First-principles data

When ZrPtSe3Te (Cm) (at 0.5 GPa) is calculated with r2SCAN+D3(BJ), the maximum first-shell bond length around selenium is 2.788 Å and the relative volume variation is -1.733 %. We ran DFT-r2SCAN on hexagonal zirconium ruthenium phosphide (ε_biax = -1% in the (11-20) plane) and found that its strain perpendicular to the (11-20) plane is 0.921 %. We ran DFT-r2SCAN on VSi2 (Fm-3m) and found that its mass density is 3.708 g/cm^3, its average nearest-neighbor distance is 2.497 Å, its a is 5.768 Å and its closest interatomic contact involving vanadium is 2.497 Å. Measurements on VSi2 (CrSi2 type, P6222) find a density of 4.71 g/cm³ (X-ray). When MgAuSb (F-43m) (-2% biaxial strain in the (001) plane) is calculated with TM, the volume per atom is 21.9 Å3/atom. We ran WC on Fe3Mo (Pm-3n) (remark: doubtful) and found that its magnetization M is 1.39 μB per atom. When CdHg2Zn2S5 (R3m) is calculated with Stillinger-Weber (force field), the frequency of the lowest Γ-point optical mode (negative values denote imaginary frequencies) is 38.84 cm^-1. We ran DFT-r2SCAN on AlVO4 (aluminum vanadate) (Cmcm) and found that its calculated minimum vertical band gap is 3.478 eV. When GaAl3P2Sb2 (Amm2) is calculated with DFT-HSE06 (remark: doubtful: it includes the strain energy of another functional's geometry), the E_f is -0.40 eV per atom. When cadmium zinc oxide (CdZn7O8) (P3m1) (ε_biax = -2% in the (11-20) plane) is calculated with DFT-HSE06, the a is 3.261 Å, the c lattice constant is 20.97 Å, the mass density is 5.877 g/cm^3, the average nearest-neighbor distance is 1.981 Å, the distance from zinc to the closest atom in its first coordination shell is 1.959 Å and the maximum first-shell bond length around zinc is 1.991 Å. When the Sr-Co-Ag compound Sr2Co3Ag4 (Fmmm) is calculated with MACE-MPA-0 (machine-learned potential) (remark: not the ground state; without LO-TO splitting), the highest-frequency Γ mode without LO–TO splitting is 151 cm^-1. We ran GW (G0W0@PBEsol) on rock-salt VN (Fm-3m) (at 12 GPa) and found that its calculated electronic band gap is 0.00 eV. As measured, VN (NaCl type, Fm-3m) at ambient pressure has a band gap of 0 eV (a metal, no gap). When the Nb-Ir-Al compound NbIr2Al (Fm-3m) is calculated with PBEsol+SOC, the density of states within about 0.2 eV of the Fermi energy is 1.173 states/eV per atom. When inverse Heusler Mn2CoGe (ε_biax = -0.75% in the (001) plane) is calculated with PBEsol+SOC (remark: doubtful), the magnetization M is 0.75 μB per atom. When unstrained Mn2CoGe (F-43m) is measured, the saturation moment per atom is 0.7475 μB (polycrystal, 5 K, SQUID). We ran BEEF-vdW on Pd2CoNiSb8 (P-1) and found that its density of states within about 0.4 eV of the Fermi energy is 0.470 states/eV per atom. We ran SCAN on titanium iridium germanide (Ti2IrGe2) (P4/mbm) and found that its density of states within about 0.2 eV of the Fermi energy is 0.536 states/eV per atom. When CuPS3 (P42/mnm) (at 3 GPa) is calculated with DFT-HSE06, the electron effective mass is 1.16 m_e. We ran DFT-PBEsol on the Sc-Cu-Al compound ScCu2Al3 (P6/mmm) and found that its elastic constant C33 is 237.4 GPa, its elastic constant C44 is 82.74 GPa, its ν (Hill average) is 0.213, its vL (polycrystal) is 6.869 km s⁻¹, its vt (polycrystal) is 4.149 km s⁻¹ and its Debye temperature from elastic constants is 548.4 K. When PtS2 (platinum disulfide) (P21/c) is calculated with r2SCAN+rVV10, the volume per atom is 19.5 Å3/atom. As measured, PtS2 (P-3m1) has a volume of 18.26 Å³/atom (diffraction). We ran DFT-HSE06 on δ′-NbN (P63/mmc) (+1.5% uniaxial strain along [11-20]) and found that its density of states within about 0.2 eV of the Fermi energy is 0.141 states/eV per atom. When the Sr-Ni-Pt-In compound Sr4Ni3PtIn4 (Pm) is calculated with DFT-PBEsol, the E_f is -0.38 eV per atom. We ran SevenNet-l3i5 (machine-learned potential) on Co2RhNi2Al5 (P4mm) and found that its compression modulus is 175 GPa. We ran rev-vdW-DF2 on NbTe2 (niobium ditelluride) (P-6m2) (-3% [1-100] uniaxial strain) and found that its density of states within about 0.4 eV of the Fermi energy is 0.778 states/eV per atom. When C14H30Cl2N4O8 (P1) (at 3 GPa) is calculated with PET-MAD-S 1.6+D3(BJ) (machine-learned potential) (remark: without LO-TO splitting), the highest-frequency Γ mode without LO–TO splitting is 3497 cm^-1. When C4H20B4Cl2N2O6 (P-1) (at 2 GPa) is calculated with HSE06+D3, the calculated electronic band gap is 5.30 eV.